Computed values

PBE run on AlIn2P3 (P3m1) (remark: without LO-TO splitting) finished: highest Γ-point phonon frequency = 416 cm⁻¹
LDA run on Cd4ZnO5 (R-3m), +1.6% biaxial strain in the (0001) plane (remark: doubtful) finished: electronic density of states near the Fermi level (within about 0.2 eV) = 0.035 states/eV per atom
PBE+D3(BJ) run on ordered GaSe0.5S0.5 (P-6m2), biaxial ε∥ = -1.5%, (0001) plane finished: calculated direct gap Eg,dir = 1.403 eV
PBEsol run on FeCoPd2 (Fm-3m) finished: a-axis length = 5.946 Å, mass per unit volume = 10.35 g/cm3, average nearest-neighbor distance = 2.575 Å
PBEsol run on TiScLa2O6 (P4/mmm) finished: V/N = 13 Å3/atom
PBEsol run on potassium orthotungstate (C2/m), under 9 GPa (remark: doubtful) finished: reciprocal of the direction-averaged inverse hole effective mass = 5.704 m_e
HSE06 run on dicopper selenide (Pn-3m) finished: calculated bandgap = 3.0 eV [experimental value: Cu2Se (phase not stated): band gap 1.2 eV (298 K, direct)]
r2SCAN run on NaCl-type tin antimonide, uniaxial strain ∥ [001]: +0.5% finished: calculated bandgap = 0.0 eV [experimental value: unstrained SnSb (alloy, R-3m): band gap 0 eV (metallic, no gap)]
r2SCAN run on L12 Pd3Au (Pm-3m), +2% biaxial strain in the (110) plane, other dimensions held finished: wavenumber of the lowest-lying optical phonon at the Brillouin zone centre (negative if imaginary) = 107.0 cm⁻¹
GLLB-SC run on Tl2As2TiS6 (P-3) finished: calculated bandgap = 1.6 eV
Tersoff (force field) run on ordered Ge0.875Si0.125 (P3m1), uniaxial strain ∥ [11-20]: -0.75% (remark: without LO-TO splitting) finished: highest Γ-point phonon frequency = 426 cm⁻¹
PBEsol run on ordered Sc0.5Al0.5N (P4/mmm), (100) plane strained biaxially by +1.6%, remaining dimensions unchanged (remark: without LO-TO splitting) finished: highest Γ-point phonon frequency = 593 cm⁻¹
Stillinger-Weber (force field) run on ordered ZnS0.5Te0.5 (P3m1), 25% unlike-species pairs, P3m1 ordering finished: V/N = 24 Å3/atom
MACE-MPA-0 (machine-learned potential) run on ordered NiGe0.125Si0.875 (Pm) finished: V/N = 12 Å3/atom
LDA (VWN) run on defect chalcopyrite zinc selenogallate finished: calculated bandgap = 1.3 eV [experimental value: band gap 2.2 eV (defect chalcopyrite, 298 K, approximate)]
LDA run on AlAuTe2 (P-3m1) finished: V/N = 23 Å3/atom
LAK run on Sc2YLaO6 (P-3m1) finished: calculated direct gap Eg,dir = 3.769 eV
PBE run on rhodium monosilicide (P21/c), biaxial ε∥ = -0.5%, (100) plane (remark: doubtful) finished: electronic density of states near the Fermi level (within about 0.2 eV) = 0.090 states/eV per atom
MACE-MPA-0 (machine-learned potential) run on Lu3GaO6 (Cm) finished: wavenumber of the lowest-lying optical phonon at the Brillouin zone centre (negative if imaginary) = 58.19 cm⁻¹
PBE run on Al3Ga2YN6 (Cm) finished: mass per unit volume = 4.479 g/cm3, average nearest-neighbor distance = 1.943 Å, a-axis length = 11.84 Å, unit-cell parameter b = 3.261 Å, unit-cell parameter c = 7.766 Å, lattice angle β of the conventional cell = 103.4 °
r2SCAN run on L10 NiFe (P4/mmm) finished: magnetic moment = 1.8 Bohr magnetons per atom [experimental value: Fe0.5Ni0.5 (alloy, Fm-3m): saturation moment per atom 1.65 μB (magnetisation)]
PBE run on orthorhombic dicalcium silicide, sheared by +1.8% between the [100] and [010] axes finished: calculated bandgap = 0.2 eV [experimental value: unstrained Ca2Si (Pnma): band gap 0.9 eV (298 K, from conductivity slope or optical absorption edge, not stated which)]
PBEsol run on Zr4C3N (Pm-3m) finished: electronic density of states near the Fermi level (within about 0.2 eV) = 0.198 states/eV per atom, isotropic shear modulus μ (Hill approximation) = 183.4 GPa, Young's modulus E in the Hill approximation = 440.6 GPa, elastic stiffness coefficient c11 = 525.1 GPa, elastic stiffness coefficient c12 = 106.3 GPa, elastic stiffness coefficient c44 = 167.8 GPa
PBEsol run on perovskite MgCNi3, under 3 GPa finished: V/N = 11 Å3/atom
PBE+D3(BJ) run on ordered As2S1.5Se1.5 (Cm), biaxial ε∥ = -2.25%, (100) plane finished: V/N = 21 Å3/atom
PBEsol run on ZnCu3 (R-3m) finished: electronic density of states near the Fermi level (within about 0.2 eV) = 0.279 states/eV per atom, Fermi velocity averaged over the Fermi surface = 10.30 10⁵ m/s
rigid-ion Morse (force field) run on ordered Sr0.5Ba0.5ZrO3 (I-42m) finished: bulk modulus B = 158 GPa
optB88-vdW run on WTa2CN2 (Pm), uniaxial strain ∥ [001]: +2.4% finished: calculated bandgap = 0.0 eV
PBE+D3(BJ) run on InS (C2/m), on the lattice of InSe finished: reciprocal of the direction-averaged inverse hole effective mass = 0.426 m_e
MEAM (force field) run on CuCo (P-6m2), uniaxial strain ∥ [11-20]: +2% finished: V/N = 12 Å3/atom
LDA run on Ge11Sn (Cm) (remark: doubtful: it includes the strain energy of another functional's geometry) finished: enthalpy of formation = 0.0 eV per atom
PET-OMAD-S (machine-learned potential) run on Sn3SSeTe (Cm) finished: V/N = 27 Å3/atom